First-principles data

| Compound | Symmetry | Case | Method | Remark | Result | measured |
|---|---|---|---|---|---|---|
| TiYSc2O6 | No. 155 | - | DFT (LDA) | - | net magnetization 0.10 μB/atom | - |
| ZnCr2O4 | I41/amd | - | DFT-PBEsol | - | lowest optical phonon frequency at Γ (imaginary shown as negative) 130.9 1/cm | - |
| HfZrO4 | P-4m2 | - | DFT (LDA) | - | mean atomic volume 10.7 Å³ per atom | - |
| cubic Ag2O | Pn-3m | - | HSE03 | - | calculated smallest valence-to-conduction band gap at the same k-point 0.877 eV | band gap 1.2 eV (300 K) |
| Ga4TeSe2S | No. 156 | - | PBE+D3 | - | orientationally averaged effective hole mass (harmonic average) 0.261 m0 | - |
| LaNbN2Br2 | No. 25 | - | PBE+D3(BJ) | - | unit-cell parameter a 3.678 Å; unit cell dimension b 4.033 Å; c-axis lattice parameter 9.126 Å; ρ_calc 5.148 g/cc; average nearest-neighbor distance ⟨dNN⟩ 2.367 Å | - |
| TmVSi3 | No. 194 | - | DFT-PBE | - | unit-cell parameter a 5.958 Å; c-axis lattice parameter 5.408 Å | - |
| In4N3Cl3 | No. 8 | (001) biaxial strain, ε = -1% | DFT-PBEsol | - | first-shell Cl bond distance (max.) 2.820 Å; lattice strain perpendicular to the (001) planes 1.410 % | - |
| Mo4S7Se | No. 8 | (100) biaxial strain, ε = -1.6% | r²SCAN+D3(BJ) | - | first-shell Se bond distance (max.) 2.511 Å; lattice strain perpendicular to the (100) planes 0.653 % | - |
| Mg5ZnO6 | No. 157 | (10-10) biaxial strain, ε = +1% | PET-MAD-S 1.6 (machine-learned potential) | - | mean atomic volume 11.9 Å³ per atom | - |
| Ga3Li | No. 221 | under biaxial strain of -2.4% in the (111) plane, other dimensions fixed | DFT (LDA) | without LO-TO splitting | highest Γ-point phonon frequency 357 1/cm | - |
| In2SeS | No. 160 | ε_[0001] = -1.5%, uniaxial | PBE+D3(BJ) | - | unit-cell parameter a 3.970 Å; c-axis lattice parameter 24.16 Å; ρ_calc 5.145 g/cc; average nearest-neighbor distance ⟨dNN⟩ 2.598 Å; minimum first-shell coordination distance d_min of S 2.555 Å; first-shell S bond distance (max.) 2.555 Å | - |
| rock-salt sodium iodide | - | - | PBE+D3(BJ) | - | mean atomic volume 32.7 Å³ per atom | volume 33.90 Å³/atom (diffraction) |
| cesium oxide | No. 194 | - | MACE-MPA-0 (machine-learned potential) | - | mean atomic volume 32.0 Å³ per atom | Cs2O (R-3m): volume 33.10 Å³/atom (diffraction) |
| BaPbFeBiO6 | F-43m | spins ferromagnetic | DFT-r2SCAN | - | net magnetization 0.30 μB/atom | - |
| NaHZr2O5 | No. 8 | - | DFT-r2SCAN | doubtful: it includes the strain energy of another functional's geometry | heat of formation -2.84 eV atom⁻¹ | - |
| magnesium germanium nitride | No. 156 | (0001) biaxial strain, ε = +1% | PET-MAD-S 1.6 (machine-learned potential) | - | strain energy 2.423 meV/atom; average in-plane stress (tensile positive) 3.183 GPa | - |
| half-Heusler AuMnSn | - | - | DFT-r2SCAN | - | lowest optical phonon frequency at Γ (imaginary shown as negative) 145.7 1/cm | - |
| GaAlN2 | No. 123 | (001) biaxial strain, ε = -1.6% | PBE0@PBE | - | calculated smallest valence-to-conduction band gap at the same k-point 4.373 eV | - |
| cubic cesium lead bromide | No. 221 | under an applied pressure of 2 GPa | PBE+D3(BJ) | - | me* 0.17 m0 | - |
| Ga4PAs3 | No. 25 | - | DFT-PBE | - | lowest optical phonon frequency at Γ (imaginary shown as negative) 72.39 1/cm | - |
| Cu2GaScO4 | No. 164 | - | DFT-r2SCAN | - | lowest optical phonon frequency at Γ (imaginary shown as negative) 52.46 1/cm | - |
| HgZnS2 | No. 186 | - | PBE0 | - | calculated band gap Eg 1.83 eV | - |
| MoSSe | - | 2D sheet, under an in-plane biaxial strain of -1% | Stillinger-Weber (force field) | - | lowest optical phonon frequency at Γ (imaginary shown as negative) 134.5 1/cm | - |
| Tl2InI3 | Cmmm | at 4.5 GPa | MACE-MPA-0 (machine-learned potential) | - | mean atomic volume 32.6 Å³ per atom | - |
| Co3NiCu | R3m | +1.6% uniaxial strain along [0001], other dimensions held | DFT-PBEsol | - | net magnetization 1.12 μB/atom | - |
| CdHgSSe | No. 160 | - | Stillinger-Weber (force field) | - | mean atomic volume 26.4 Å³ per atom | - |
| Ga2NAs | R3m | - | PET-OMat-S (machine-learned potential) | - | heat of formation -0.09 eV atom⁻¹ | - |
| hexagonal gallium telluride | - | - | DFT (LDA) | - | stiffness matrix element C33 44.08 GPa; stiffness matrix element C44 12.57 GPa; Poisson's ratio (Voigt–Reuss–Hill average) 0.254 | - |
| Ga3AlN4 | No. 156 | ε_[0001] = +2%, uniaxial | PET-OMat-S (machine-learned potential) | - | strain energy 4.655 meV/atom; σ_uniaxial (tensile > 0) 6.591 GPa | - |
| AlBAs2 | No. 160 | - | DFT (LDA) | - | calculated band gap Eg 0.44 eV | - |
| GeSi2O6 | C2 | -1% biaxial strain in the (001) plane | DFT-r2SCAN | - | unit-cell parameter a 8.564 Å; unit cell dimension b 4.854 Å; c-axis lattice parameter 5.515 Å; ρ_calc 3.256 g/cc; average nearest-neighbor distance ⟨dNN⟩ 1.630 Å; minimum first-shell coordination distance d_min of Si 1.614 Å | - |